HfZrI₄Cl₂ (No. 5) | rev-vdW-DF2 | reflectance R at λ = 589 nm: 14.82 % | refractive index at a wavelength of 589 nm: 2.249 | extinction coefficient at 589 nm: 0.071 | refractive index at a wavelength of 193 nm: 2.235 | extinction coefficient at 193 nm: 1.225
GeMgSe₂ (No. 36) | PET-OMat-S (machine-learned potential) | lowest q = 0 optical phonon frequency ν_opt (minus sign if imaginary): 31.15 cm^-1
In4NP2Sb (P3m1), P3m1 order with 10% unlike pairs | PBEsol | volume per atom: 24.7 Å^3/atom
Pd₂NiSn intermetallic (No. 123) | SevenNet-l3i5 (machine-learned potential) | E_f: -0.39 eV per atom
palmierite-type Ba₃Nb₂O₈ | HSE06 | lattice parameter a: 6.093 Å | lattice parameter c: 21.19 Å | density ρ: 5.308 g/cm3 | average nearest-neighbor distance: 2.019 Å; vs lab value: a = 6.048, c = 21.289 Å (diffraction)
β-silver bismuth selenide, at 6 GPa | HSE06+BSE | median photon energy hν for optical transitions: 2.674 eV
Cu₄NiCd intermetallic (No. 123), on the lattice of Pt4NiCd | PBEsol+SOC | DOS near EF (about ±0.2 eV): 0.473 states/eV per atom
cobalt silver antimonide (CoAgSb₆) (No. 148) | r2SCAN (remark: doubtful: the cell is unstable against strain in DFT) | elastic constant C11: 6.88 GPa | elastic constant C12: 144.2 GPa | elastic constant C13: 48.12 GPa | elastic constant C33: 85.54 GPa | elastic constant C44: 16.80 GPa
Sn₈TeS₇ (No. 8) | LDA | hole eff. mass (directional harmonic avg.): 1.401 m_0
NbB (Pnma) | r2SCAN | bulk modulus B: 273 GPa
infinite-layer CaFeO₂ (No. 123) | r2SCAN+SOC | DOS near EF (about ±0.2 eV): 0.293 states/eV per atom | max. atomic spin moment ms: 3.370 μ_B | largest orbital moment magnitude on any atom: 0.024 μ_B
Sr4Al5Zn (Amm2) | r2SCAN (remark: doubtful: two programs disagree under PBEsol) | b: 4.554 Å | average Zn-site bond length (3 nearest neighbors): 2.603 Å
Rb₂CaSe₂O₈ (No. 166), -2.25% biaxial strain in the (0001) plane, other dimensions held | r2SCAN | total energy per atom referenced to zero strain: 6.865 meV atom⁻¹ | mean in-plane stress σ∥ (positive = tensile): -2.886 GPa
Mo₂Re₂S₅Te₃ (No. 156) | optB88-vdW | theoretical electronic band gap: 0.00 eV
Zr3Bi2Ga (Cmcm) | PET-OMAD-S (machine-learned potential) | VRH shear modulus G: 38.22 GPa | polycrystalline Young's modulus (Hill): 100.7 GPa | Poisson's ratio from the Hill-averaged bulk and shear moduli: 0.318 | polycrystalline longitudinal sound velocity: 3.953 km/s | transverse sound velocity vt of the polycrystalline aggregate: 2.042 km/s | Debye temperature derived from elastic moduli: 239.4 K
Cs₄Mg₂Cd₂Sb₃As (No. 42), at 1.5 GPa | PBE0-1/3 | theoretical minimum direct band gap: 2.076 eV
BaNiO2 (P3121), on the lattice of BaZnO2 | PBEsol+DMFT | largest persistent d-electron local moment in the paramagnet: 1.878 μ_B | max. d-shell μ_inst: 1.915 μ_B
Ru6CoNi3 (P4mm) | SOGGA | DOS near EF (about ±0.2 eV): 1.359 states/eV per atom | DOS spin polarization near EF: -5.31 % | max. atomic spin moment ms: 0.800 μ_B
Sc2FeAlC (P4/mmm) | MACE-MPA-0 (machine-learned potential) | VRH shear modulus G: 70.00 GPa | polycrystalline Young's modulus (Hill): 172.3 GPa | elastic constant C11: 227.2 GPa | elastic constant C12: 40.58 GPa | elastic constant C13: 49.29 GPa | elastic constant C33: 226.6 GPa
yttrium scandium aluminum nitride (YSc₂Al₃N₆) (No. 8) | PBEsol | volume per atom: 10.5 Å^3/atom
FePSe (No. 14), +1.5% uniaxial strain along [001] | r2SCAN (remark: doubtful: the gap is so narrow that the bands may be inverted) | hole eff. mass (directional harmonic avg.): 1.070 m_0
Mo2SSe3 (Pm) | r2SCAN+rVV10 | average Mo-site bond length (6 nearest neighbors): 2.536 Å
HfCu₄Zn intermetallic (No. 216), -1% uniaxial strain along [110] | r2SCAN | DOS near EF (about ±0.2 eV): 0.170 states/eV per atom | total energy per atom referenced to zero strain: 0.874 meV atom⁻¹ | axial stress under uniaxial loading (tensile positive): -2.018 GPa
barium strontium manganese oxide (Ba₃SrMn₂O₆) (No. 5), on the lattice of Ba3SrCu2O6 | LDA | DOS near EF (about ±0.4 eV): 0.184 states/eV per atom | DOS spin polarization near EF: -32.90 % | max. atomic spin moment ms: 3.228 μ_B